Rb₃Li₂Mn₃O₈ (C2/m)
functional: r²SCAN+U
remark: the magnetic order is undecided
largest atomic moment: 3.15 μB
magnetisation: 0.09 T
lead of parallel spins over the best other order: -66 meV per magnetic atom

MnAs2O6 (P-31m)
functional: r²SCAN+U+rVV10
largest atomic moment: 4.32 μB
magnetisation: 0.00 T
lead of parallel spins over the best other order: -5 meV per magnetic atom

Rb₄Ti₃F₁₃ (I4̄)
functional: r²SCAN+U
remark: the magnetic order is undecided
largest atomic moment: 0.71 μB
magnetisation: 0.10 T
lead of parallel spins over the best other order: 0.0 meV per magnetic atom

Cr₃F₇ (P1̄)
functional: r²SCAN+U
largest atomic moment: 2.90 μB
magnetisation: 0.00 T
lead of parallel spins over the best other order: -75 meV per magnetic atom

Gd₂Mg₈Bi₇ (R3̄m)
functional: r²SCAN+rVV10
largest atomic moment: 7.13 μB
magnetisation: 0.00 T
size of the spin polarisation at Fermi level: 0.0 %
lead of parallel spins over the best other order: -7 meV per magnetic atom

LiMnF₄ (P2/c)
functional: r²SCAN
largest atomic moment: 3.22 μB
magnetisation: 0.00 T
lead of parallel spins over the best other order: -1 meV per magnetic atom

Li2Fe2(SO4)2F3 (P1)
functional: r²SCAN+U
largest atomic moment: 3.97 μB
magnetisation: 0.06 T
lead of parallel spins over the best other order: -26 meV per magnetic atom

beta-FeMoO₄
functional: r²SCAN+U
remark: the magnetic order is undecided
largest atomic moment: 3.46 μB
magnetisation: 0.56 T

trirutile NiTa₂O₆
functional: r²SCAN+U
largest atomic moment: 1.71 μB
magnetisation: 0.00 T
lead of parallel spins over the best other order: -4 meV per magnetic atom
expt.: ordered moment 1.93 μB (for Ni, at 2 K, by neutron diffraction, on a powder)

CrPdPt (P4mm)
functional: PBE
largest atomic moment: 2.63 μB
magnetisation: 0.00 T
size of the spin polarisation at Fermi level: 0.0 %
lead of parallel spins over the best other order: -378 meV per magnetic atom

Mn₃GeB (Pm3̄m)
functional: r²SCAN
largest atomic moment: 3.25 μB
magnetisation: 1.79 T
size of the spin polarisation at Fermi level: 6 %
lead of parallel spins over the best other order: 93 meV per magnetic atom

α-Fe₂O₃
functional: HSE06
largest atomic moment: 3.93 μB
magnetisation: 0.00 T
lead of parallel spins over the best other order: -245 meV per magnetic atom
expt.: ordered moment 4.9 μB (α, for Fe), saturation magnetisation 0.00314 T (hematite, weak moment from spin canting)

Li7CuFe2O10 (C2)
functional: r²SCAN+U
largest atomic moment: 2.71 μB
magnetisation: 0.00 T
lead of parallel spins over the best other order: -14 meV per magnetic atom

K2CaPdF6 (R-3)
functional: r²SCAN
largest atomic moment: 1.43 μB
magnetisation: 0.00 T
lead of parallel spins over the best other order: -2 meV per magnetic atom

LiFeMoO₄Cl (P2₁/m)
functional: r²SCAN+U
largest atomic moment: 3.39 μB
magnetisation: 0.00 T
lead of parallel spins over the best other order: -21 meV per magnetic atom

Mn2NbMoO6 (R3)
functional: r²SCAN+U
largest atomic moment: 4.17 μB
magnetisation: 0.69 T
lead of parallel spins over the best other order: -81 meV per magnetic atom